DFT results

With r²SCAN, we obtain for orthorhombic CsTa2WTeSe3S2 [Pmm2] a volume of 28.4 Å³/atom. Calculations on triclinic GdYFeSc3O6(O2)3 [P1] with r²SCAN yield a volume of 11.3 Å³/atom. Calculations on hexagonal LiThCu4 intermetallic [P6_3mc] with r²SCAN yield a volume of 15.6 Å³/atom. Calculations on trigonal zirconium telluride Zr5Te6 [P-3m1] with r2SCAN+rVV10 yield a volume of 25.8 Å³/atom. With r²SCAN, we obtain for rhombohedral aluminum vanadium oxide AlV2O4 [R3m] a volume of 10.1 Å³/atom. As measured, AlV2O4 (Fd-3m) has a volume of 9.82 Å³/atom (diffraction). With r²SCAN, we obtain for Pt7Al [P4/mbm] a volume of 15.0 Å³/atom. With r2SCAN+U+rVV10, we obtain for TiGeO3 [R-3] a volume of 13.8 Å³/atom. With r2SCAN+rVV10, we obtain for tetragonal copper aluminum tantalum telluride CuAlTa4Te4 [P422] a volume of 26.1 Å³/atom.